compound  space group  system  experiment  method  remark  computed band gap E_g [eV]
MoSiC2  P-4m2, tetragonal  +2% biaxial strain in the (001) plane  -  DFT (PBE)  -  0.00
monoclinic ZrO2  P21/c  -  band gap = 5.5 eV  HSE06@PBE  -  5.58
SrAl2HfO6  Imm2  -0.8% biaxial strain in the (001) plane  -  DFT (PBE)  -  4.07
Ga2InAsSb2  P3m1, trigonal  +2.25% shear strain between [0001] and [1-100]  -  BLYP  -  0.00
TiSi5N8  I-4, tetragonal  at 6 GPa  -  hybrid DFT (HSE06)  -  4.33
LaAu3SiAl  P2/m, monoclinic  -3% uniaxial strain along [100]  -  DFT (PBEsol)  -  0.00
Ge2Sb2SeTe4  Cm, monoclinic  -  Ge2Sb2SeTe4 (alloy, R-3m): band gap = 0.59 eV (film, FTIR reflectance and ellipsometry)  DFT (PBEsol)  doubtful: the gap is so narrow that the bands may be crossed or inverted  0.03
Sn4S2SeTe  Pm, monoclinic  -  -  DFT (LDA)  -  0.43
Zr6NiTe2  P-62m  -2.4% biaxial strain in the (10-10) plane  -  rSCAN  -  0.00
SnSrO2  P2_1/m, monoclinic  -  -  SCAN  -  2.01
Al2GaPAs2  Imm2, orthorhombic  -  -  HSE06@PBE  -  2.16
Ga2TeSe  P3m1, trigonal  +1.6% uniaxial strain along [11-20], other dimensions held  GaTe0.5Se0.5 (alloy, monoclinic, C2/m): band gap = 1.8 eV (nanostructure, photoluminescence)  HSE06@PBE  -  0.30
PbSiGe2  R3m, rhombohedral  on the lattice of SnSiGe2  -  r2SCAN+rVV10  -  0.00
HgCd5Se2Te4  P3m1, trigonal  -  -  DFT (LDA)  -  0.00
SnSSe  -  2D slab  -  DFT (PBE)  -  0.18
HfO2  Pbcn  -  HfO2 (phase not stated): band gap = 6.0 eV (gate oxide)  DFT (r2SCAN)  -  5.30